PET-MAD-S 1.6 (machine-learned potential) run on MgPb4S5 [Immm, no. 71] finished: G_VRH = 20.33 GPa, modulus of elasticity (Hill average) = 54.48 GPa, Poisson's ratio (Voigt–Reuss–Hill average) = 0.340, longitudinal acoustic velocity (polycrystalline average) = 3.531 km/s, vt (polycrystal) = 1.740 km/s, elastic Debye temperature θD = 198.8 K
r²SCAN run on GeHf2O8Pb [Cmm2, no. 35] finished: atomic volume = 12.1 Å³/atom
LDA run on PdRh3 [P-6m2, no. 187] finished: calculated bandgap energy = 0.00 eV
LDA run on Ni2Sn3 [P63/mmc, no. 194] finished: ΔEf = -0.26 eV/atom
PBEsol run on NiCuAl [Cmcm], -1.2% biaxial strain in the (010) plane (remark: without LO-TO splitting) finished: highest-frequency Γ mode without LO–TO splitting = 361 cm^-1
PBEsol run on Ga3In2P4Sb [Cm, no. 8] finished: lowest zone-centre optic mode frequency (negative when imaginary) = 50.49 cm^-1
PET-OMat-S (machine-learned potential) run on AgAuBa2P2 [P-6m2, no. 187] finished: single-crystal elastic constant C44 = 27.20 GPa, Poisson's ratio (Voigt–Reuss–Hill average) = 0.264, longitudinal acoustic velocity (polycrystalline average) = 3.806 km/s, vt (polycrystal) = 2.157 km/s, elastic Debye temperature θD = 239.5 K
HSE06 run on AsCuLa2S5 [Ima2, no. 46] finished: ΔEf = -1.47 eV/atom
PBEsol run on CdHgSe4Zn2 [P3m1, no. 156] finished: atomic volume = 25.3 Å³/atom
LDA run on C2MnN2S2 [P-1, no. 2] finished: largest single-site spin moment (m_max) = 4.231 μB [experimental value: C2MnN2S2 (C2/m): ordered moment 4.02 μB (for Mn, at 1.5 K, by neutron diffraction, on a powder)]
r²SCAN run on CdPb4Se2Te3 [R3m, no. 160] finished: electron effective mass m* = 0.19 m_e
MS0 run on AuNi3Sn2 [P-3m1, no. 164] finished: ΔEf = -0.15 eV/atom
PBEsol run on CoF3 [R-3c, no. 167] (remark: doubtful) finished: atomic volume = 11.2 Å³/atom [experimental value: volume 12.09 Å³/atom (diffraction)]
PET-MAD-S 1.6 (machine-learned potential) run on Ag2BaBr8 [I422, no. 97] (remark: doubtful: it relaxed to a cell whose proportions differ from the given one's by over 8%) finished: lowest zone-centre optic mode frequency (negative when imaginary) = 22.37 cm^-1
SevenNet-0 (machine-learned potential) run on NbO4Ti [I-4m2, no. 119], [001] axis strained uniaxially by -1% (remark: without LO-TO splitting) finished: highest-frequency Γ mode without LO–TO splitting = 461 cm^-1
r²SCAN run on CaRuNiSi2 [I-4m2], on the lattice of CaRuPtSi2 finished: average DOS within approximately ±0.2 eV of the Fermi level = 0.454 states/eV per atom, orientationally averaged unscreened plasma frequency = 4.202 eV, intraband plasma energy for polarisation parallel to the basal plane = 4.018 eV, c-axis Drude plasma frequency = 4.547 eV, orientation-averaged ρλ product = 15.47 10⁻¹⁶ Ω m², basal-plane ρλ = 15.99 10⁻¹⁶ Ω m²
LDA run on KRb3Tl4S4 [P3m1] finished: ΔEf = -0.78 eV/atom
r²SCAN run on As2SSc3 [P-3m1, no. 164], biaxially strained by +3.6% in the (0001) plane, cell otherwise fixed finished: ⟨dNN⟩ = 2.746 Å, shortest bond length from S to its first coordination sphere = 2.772 Å, distance from sulfur to the furthest atom in its first coordination sphere = 2.772 Å
r²SCAN run on CoMgPt2 [C2/m, no. 12] finished: calculated bandgap energy = 0.00 eV
PET-OMAD-S (machine-learned potential) run on AsCuIn2Se2 [I-4m2, no. 119] finished: atomic volume = 25.4 Å³/atom
LDA run on Al2Y [P6/mmm, no. 191], -1% isotropic strain within the (0001) plane finished: average DOS within approximately ±0.2 eV of the Fermi level = 0.404 states/eV per atom, mean magnitude of the group velocity on the Fermi surface = 5.825 10⁵ m/s, average in-plane stress (σxx + σyy)/2 (tensile > 0) = -1.762 GPa
DD-RSH-CAM run on beta-cristobalite SiO2 [I-42d], +4.5% biaxial strain in the (100) plane, other dimensions held finished: calculated Eg (direct) = 10.68 eV [experimental value: unstrained SiO2 (P42/mnm): optical gap 8.75 eV (single crystal, 290 K, optical absorption threshold)]
HSE06 run on Ta2V3N5 [P-6m2] finished: ΔEf = -1.24 eV/atom
PBEsol run on La3Zn2Sn [P4/mmm] finished: basal-plane ρλ = 15.13 10⁻¹⁶ Ω m², ρ0 × λ (∥ c) = 17.48 10⁻¹⁶ Ω m², Poisson's ratio (Voigt–Reuss–Hill average) = 0.316, longitudinal acoustic velocity (polycrystalline average) = 3.464 km/s, vt (polycrystal) = 1.796 km/s, elastic Debye temperature θD = 200.8 K